DFT-PBEsol predicts that Ga2NAs (P-4m2) has a lowest optical phonon frequency at Γ (imaginary shown as negative) of 101.5 cm⁻¹.
PET-OMat-S (machine-learned potential) predicts that SrFeO2 (P4/mmm) ((001) in-plane biaxial strain of +2.4%) has an E(ε) − E(0) of 15.19 meV/atom and an average in-plane stress (tensile positive) of 6.968 GPa.
PET-OMat-S+D3(BJ) (machine-learned potential) predicts that CdS (Cmcm) (cell parameters taken from MnS) (remark: doubtful) has a G_VRH of 9.09 GPa, a Young's modulus (Voigt–Reuss–Hill average) of 25.94 GPa, a Poisson's ratio (Hill) of 0.427, a polycrystalline longitudinal sound velocity of 3.593 km s⁻¹, a transverse wave speed cT in a polycrystalline solid of 1.279 km s⁻¹ and a Debye temperature from elastic constants of 155.4 K. Experiment gives unstrained CdS (P63mc) a Poisson's ratio of 0.38 and a longitudinal speed of sound of 4.25 km/s (single crystal, low temperature, resonant Brillouin scattering). Experiment gives unstrained CdS (hexagonal, P63mc) a shear modulus of 15 GPa (polycrystal, 293 K) and a Young's modulus of 42 GPa (293 K, polycrystal average from single-crystal data). Experiment gives unstrained CdS (hexagonal, point group 6mm, P63mc) a transverse speed of sound of 1.8 km/s (single crystal, shear mode). Experiment gives unstrained CdS (wurtzite, P63mc) a Debye temperature of 219.32 K (from elastic constants).
DFT-PBEsol predicts that MoCrSi2 (P21) ((001) in-plane biaxial strain of -2.4%) has a unit cell dimension a of 4.589 angstrom, a lattice constant b of 4.608 angstrom, a c of 4.795 angstrom, a theoretical density of 6.686 g/cc, an average nearest-neighbor distance ⟨dNN⟩ of 2.345 angstrom and a distance from silicon to the closest atom in its first coordination shell of 2.296 angstrom.
DFT-PBEsol predicts that HfNbP2 (P-3m1) (P-3m1 ordered phase, 25% dissimilar pairs) has a volume of 16.7 Å³ per atom.
DFT-PBEsol predicts that CuScO2 (P4/mmm) has a mean density of states in a window of roughly ±0.2 eV centred on EF of 0.300 states/eV per atom and an average vF of 5.193 10⁵ m/s.
DFT (LDA) gives Sn2CGe (P-6m2) a lowest optical phonon frequency at Γ (imaginary shown as negative) of -177.5 cm⁻¹.
GFN1-xTB (tight binding) predicts that wurtzite BeTe ((0001) in-plane biaxial strain of -1.5%) has an E(ε) − E(0) of 6.614 meV/atom and an average in-plane stress (tensile positive) of -3.384 GPa.
DFT-r2SCAN gives NbZrN2 (P4/mmm) (cell parameters taken from HfZrN2) (remark: without LO-TO splitting) a highest Γ-point phonon frequency of 477 cm⁻¹.
DFT-r2SCAN predicts that zinc blende Si0.5Ge0.5 ((001) in-plane biaxial strain of +1%) has a volume of 21.6 Å³ per atom.
GLLB-SC predicts that HfZrTi2O8 (Cm) (strained +3.38% in shear between [010] and [100]) (remark: doubtful) has a CBM effective mass of 2.87 m₀.
DFT-PBEsol gives CrTiCN (Cm) (under an applied pressure of 4.5 GPa) a volume of 8.8 Å³ per atom.
MACE-MPA-0 (machine-learned potential) gives TaVN2 (Amm2) a formation energy from the elements of -0.97 eV/atom.
MACE-MPA-0+D3(BJ) (machine-learned potential) gives Al8P7As (Cm) a formation energy from the elements of -0.57 eV/atom.
DFT-r2SCAN predicts that Sc3AlN4 (C2/m) (remark: without LO-TO splitting) has a highest Γ-point phonon frequency of 683 cm⁻¹.
DFT-PBEsol predicts that FeSi-type RuGe ((001) in-plane biaxial strain of -0.75%) (remark: without LO-TO splitting) has a highest Γ-point phonon frequency of 305 cm⁻¹.
GFN1-xTB (tight binding) predicts that In6PAs5 (Pm) (strained +3% in shear between [001] and [100]) has an E(ε) − E(0) of 0.971 meV/atom and a stress in shear of 0.380 GPa.
PBE+U predicts that NaVO2 (R-3m) (-1.5% biaxial strain in the (001) plane) (remark: not the ground state) has a largest atomic spin magnetic moment of 1.746 μB. Experiment gives unstrained NaVO2 (C2/m) an ordered moment of 0.98 μB (powder, for V).
DFT-PBE predicts that CaScFe4 (F-43m) has a mean density of states in a window of roughly ±0.2 eV centred on EF of 0.864 states/eV per atom, a spin polarization near the Fermi level of -21.75 % and a largest atomic spin magnetic moment of 1.656 μB.
PBE+D3(BJ) predicts that Na2GeO2 (P212121) has a CBM effective mass of 1.38 m₀.
DFT-PBE predicts that CuPtMn2 (F-43m) (remark: not the ground state; doubtful) has a mean density of states in a window of roughly ±0.2 eV centred on EF of 0.563 states/eV per atom and a spin polarization near the Fermi level of 36.24 %.
DFT (LDA) gives AsAlN2 (P3m1) a computed bandgap energy of 0.00 eV.
PBE0@PBE gives a sheet of BiSbS3 (on the lattice of BiSbSe3) a computed minimum vertical band gap of 2.361 eV.
DFT-PBEsol gives MgSiP2 (P3m1) (on the lattice of MgSiAs2) (remark: without LO-TO splitting) a highest Γ-point phonon frequency of 496 cm⁻¹.